Computed values

Compound & Symmetry & System & Theory & Remark & Result & experiment \\
\hline
marcasite-type nickel diantimonide (010) surface & - & 12.7 Å film & DFT-r2SCAN & doubtful: it includes the strain energy of another functional's geometry & surface energy 0.84 J/m² & - \\
ZrTi2N3 & Immm & (010) surface, 8.8 Å film & DFT-PBE & - & mean distance to the nearest neighbour 2.095 Å; distance between the film's outermost nuclei 6.643 Å; shortest distance between two atoms 2.022 Å & - \\
indium gallium oxide (InGaO$_{3}$) & R$\bar{3}$ & (10$\bar{1}$1) face, 8.6 Å film & DFT-PBEsol & - & calculated band gap 1.26 eV & bulk InGaO3 (β-Ga2O3 type, C2/m): band gap = 3.3 eV (approximate) \\
AlIn3N4 & P-43m & - & PET-OMat-S (machine-learned potential) & - & bulk modulus 135 GPa & - \\
intermetallic Li$_{7}$Pb$_{2}$ & Cmmm & Cd on the Pb site (CdPb) (next to 13 Li and 1 Pb), 1 in 8 & r2SCAN+rVV10 & doubtful & substitution energy 0.78 eV & - \\
hafnium titanate & Pmc2$_{1}$ & - & HSE03 & - & calculated band gap 4.00 eV & HfTiO4 (orthorhombic, Pbcn): optical gap = 3.42 eV (nanostructure, nanocrystalline sputtered film, allowed indirect transition, optical transmission) \\
theta-Al2Cu & I4/mcm & (101) surface, 7.6 Å film & EAM (force field) & - & surface energy 1.22 J/m² & - \\
intermetallic PtNi$_{7}$ & C2/m & - & EAM (force field) & - & bulk modulus 199 GPa & - \\
GeSb2STe3 & R3m & sheet, 2 layers & LAK & doubtful & ionization potential 4.39 eV & - \\
yttrium scandium indium nitride (YScInN$_{3}$) & I4mm & (110) face, 9.4 Å film & revTPSS & doubtful: it includes the strain energy of another functional's geometry & surface energy 0.98 J/m² & - \\
HfZrO4 & P21/m & (010) surface, 5.4 Å film & PBE0@PBE & - & calculated smallest direct gap 5.764 eV & - \\
silver indium bismuth oxide (Ag$_{3}$In$_{2}$BiO$_{6}$) & C2/m & neutral Ag vacancy (VAg) (site 2 of 2), 36-atom cell, from the pure elements & SevenNet-l3i5 (machine-learned potential) & - & formation energy 0.33 eV & - \\
antiferrodistortive strontium titanium trioxide (100) surface & - & 11.0 Å film & DFT-PBEsol & - & surface energy 1.08 J/m² & - \\
FeB-type YNi & - & - & PET-MAD-S 1.6 (machine-learned potential) & - & volume 20.0 Å³ per atom & volume = 20.34 Å³/atom (diffraction) \\
nickelous bromide & R$\bar{3}$m & two-dimensional crystal, 2 layers & HSE03 & - & electron affinity 4.22 eV & - \\
In5Sb4Bi & Imm2 & - & DFT-PBEsol & - & calculated gap between filled and empty levels 0.000 eV & - \\